Formula	Symmetry	System	Method	Result	measured
Pt1 Si2 Ti1	Pmmm	-3.6% [010] uniaxial strain	GGA-PBEsol	unit cell dimension a 3.517 Å; cell parameter along the b axis 3.706 Å; cell length c 4.287 Å; D_calc 8.890 g/cm³; nearest-neighbor distance averaged over all atoms 2.555 Å; minimum first-shell coordination distance d_min of Si 2.555 Å	-
Mo4 S1 Se7	P3m1	(0001) in-plane biaxial strain of -1%	r²SCAN+D3(BJ)	unit cell dimension a 3.252 Å; cell length c 25.95 Å; D_calc 6.769 g/cm³; nearest-neighbor distance averaged over all atoms 2.499 Å; minimum first-shell coordination distance d_min of Se 2.516 Å; maximum first-shell bond length around selenium 2.523 Å	-
C15 LuNi2	-	-	GGA-PBE	unit cell dimension a 7.083 Å; D_calc 10.93 g/cm³; nearest-neighbor distance averaged over all atoms 2.648 Å; minimum first-shell coordination distance d_min of Lu 2.937 Å; maximum first-shell bond length around lutetium 3.067 Å	a = 7.085 Å (C15 Cu2Mg type)
Pb4 S5 Sn1	I4/mmm	under 4 GPa pressure	GGA-PBE	unit cell dimension a 4.134 Å; cell length c 29.23 Å; D_calc 7.364 g/cm³; nearest-neighbor distance averaged over all atoms 2.898 Å; minimum first-shell coordination distance d_min of Pb 2.909 Å; maximum first-shell bond length around lead 2.979 Å	-
Au1 Co2 Sn1	P-6m2	ISPIN = 1	GGA-PBEsol	unit cell dimension a 3.917 Å; cell length c 4.779 Å; D_calc 11.34 g/cm³; nearest-neighbor distance averaged over all atoms 2.437 Å	-
antiperovskite Sc3InN	-	-	GGA-PBEsol	unit cell dimension a 4.416 Å; D_calc 5.083 g/cm³; nearest-neighbor distance averaged over all atoms 2.391 Å; minimum first-shell coordination distance d_min of In 3.123 Å; maximum first-shell bond length around indium 3.123 Å	a = 4.45 Å (powder)
Nb1 Si2 Ta1	R-3m	under 10 GPa pressure	GGA-PBEsol	unit cell dimension a 3.544 Å; cell length c 17.34 Å; D_calc 8.719 g/cm³; nearest-neighbor distance averaged over all atoms 2.504 Å; minimum first-shell coordination distance d_min of Si 2.504 Å; maximum first-shell bond length around silicon 2.506 Å	-
MgZn3O4	Cm	-0.5% uniaxial strain along [001]	GGA-PBEsol	unit cell dimension a 11.80 Å; cell parameter along the b axis 3.262 Å; cell length c 5.581 Å; D_calc 4.987 g/cm³; nearest-neighbor distance averaged over all atoms 1.968 Å; minimum first-shell coordination distance d_min of Mg 1.959 Å	-
Fe4AlGaO8	F-43m	-	GGA-PBEsol	unit cell dimension a 8.309 Å; D_calc 5.188 g/cm³; nearest-neighbor distance averaged over all atoms 1.893 Å	-
As2 Nb3 P2 Ta1	Cm	(001) in-plane biaxial strain of +1%	GGA-PBEsol	unit cell dimension a 12.05 Å; cell parameter along the b axis 3.398 Å; cell length c 6.734 Å; D_calc 8.441 g/cm³; nearest-neighbor distance averaged over all atoms 2.544 Å; minimum first-shell coordination distance d_min of P 2.510 Å	-
Fe1 Ge1 Lu1 Sn3	Cmmm	-	GGA-PBE	unit cell dimension a 4.283 Å; cell parameter along the b axis 28.27 Å; cell length c 4.392 Å	-
Ag1 Co1 Ga1 Sb1	Pmn21	-	GGA-PBE	unit cell dimension a 3.812 Å; cell parameter along the b axis 7.081 Å; cell length c 5.205 Å; D_calc 8.470 g/cm³; nearest-neighbor distance averaged over all atoms 2.534 Å	-